ordered BaTe0.5Se0.5 (space group P4/mmm, No. 123) was studied in DFT (LDA), where its volume equals 37.6 Å³ per atom.
LiBSiO4 (space group I-4) (at 10 GPa) was studied in DFT-PBEsol, where its volume equals 8.7 Å³ per atom. Experimentally, LiBSiO4 (I-4) at ambient pressure has a volume of 9.29 Å³/atom (diffraction).
Within PET-OMAD-S (machine-learned potential), strontium cadmium antimonide (SrCd2Sb2) (space group P-3m1, No. 164) is found to have a volume of 29.6 Å³ per atom. In the lab, it shows a volume of 30.04 Å³/atom (diffraction).
Within DFT-r2SCAN, WMo2 (space group I4/mmm) is found to have a volume of 15.7 Å³ per atom.
Within GFN1-xTB (tight binding), wurtzite GaN (space group P63mc, No. 186) (-1.6% (11-20) biaxial strain) is found to have a volume of 12.7 Å³ per atom. In the lab, unstrained GaN (P63mc) shows a volume of 11.52 Å³/atom (diffraction).
Within DFT-PBEsol, zinc-blende BN (under uniaxial strain of +2.4% in the [110] direction) is found to have a volume of 6.0 Å³ per atom. In the lab, unstrained BN (F-43m) shows a volume of 5.91 Å³/atom (diffraction).
Within DFT-PBE, Ta (space group Im-3m, No. 229) (+0.75% (001) biaxial strain) is found to have a volume of 18.4 Å³ per atom. Experimentally, unstrained Ta (Im-3m) has a volume of 18.01 Å³/atom (diffraction).
the Au-In-Sn compound AuIn2Sn (space group P-6m2, No. 187) was studied in DFT-PBEsol, where its volume equals 23.7 Å³ per atom.
Li (space group Im-3m) (+1.6% biaxial strain in the (001) plane) was studied in PET-OMAD-S (machine-learned potential), where its volume equals 20.3 Å³ per atom. Measurements on unstrained Li (Im-3m) find a volume of 21.61 Å³/atom (293 K, diffraction).
zinc-blende BeSe (space group F-43m) (-0.75% uniaxial strain along [111]) was studied in PET-OMAD-S+D3(BJ) (machine-learned potential), where its volume equals 16.3 Å³ per atom.
Within EAM (force field), C15 Mo2Zr (at a pressure of 2.5 GPa) is found to have a volume of 17.9 Å³ per atom. Experiment gives Mo2Zr (Fd-3m) at ambient pressure a volume of 18.36 Å³/atom (diffraction).
B1 TiC (at a pressure of 6 GPa) was studied in PET-OMAD-S (machine-learned potential), where its volume equals 9.7 Å³ per atom. Experimentally, TiC (Fm-3m) at ambient pressure has a volume of 10.13 Å³/atom (diffraction).
Within DFT-r2SCAN, B2 CoAl (space group Pm-3m) (at 12 GPa) is found to have a volume of 10.6 Å³ per atom.
alpha-Zr (space group P63/mmc, No. 194) (+2% (0001) biaxial strain) was studied in DFT-PBE, where its volume equals 23.9 Å³ per atom. When unstrained Zr (P63/mmc) is measured, the volume is 23.28 Å³/atom (diffraction).
SnGeSi4 (space group I-4m2, No. 119) was studied in DFT-PBE, where its volume equals 23.2 Å³ per atom.
delafossite InCuO2 was studied in DFT-PBEsol, where its volume equals 13.6 Å³ per atom. In experiments on InCuO2 (R-3m), the volume is 13.60 Å³/atom (diffraction).
Within DFT-PBE, zincite (ZnO) (+1% (0001) biaxial strain) is found to have a volume of 12.6 Å³ per atom. Experiment gives unstrained ZnO (P63mc) a volume of 11.80 Å³/atom (diffraction).
Within SCAN, YC6 (space group Pm-3m) is found to have a volume of 9.6 Å³ per atom.
gold antimonide (AuSb2) (space group Pa-3, No. 205) was studied in DFT-PBEsol, where its volume equals 24.7 Å³ per atom. As measured, AuSb2 (Pa-3) has a volume of 24.60 Å³/atom (diffraction).
B3 AlP (+1% (001) biaxial strain) was studied in rSCAN, where its volume equals 20.7 Å³ per atom.
Within PET-OMAD-S (machine-learned potential), the Li-Au compound Li3Au (space group Fm-3m, No. 225) is found to have a volume of 15.0 Å³ per atom. Experimentally, it has a volume of 15.64 Å³/atom (diffraction).
Within PET-OMAD-S (machine-learned potential), rutile PtO2 (space group P42/mnm, No. 136) is found to have a volume of 10.8 Å³ per atom.
Within DFT-r2SCAN, yttrium boride (YB6) (space group Pm-3m, No. 221) (at a pressure of 7.5 GPa) is found to have a volume of 9.4 Å³ per atom.
tantalum phosphide (TaP) (space group P-6m2, No. 187) was studied in DFT (LDA), where its volume equals 15.2 Å³ per atom.